Computed values

Crystal; Case; Method; Average volume per atom [Å^3/atom]; measured
D019 Ni3Sn; (0001) in-plane biaxial strain of +1.6%; r²SCAN; 12.8; unstrained Ni3Sn (P63/mmc): volume 12.89 Å³/atom (diffraction)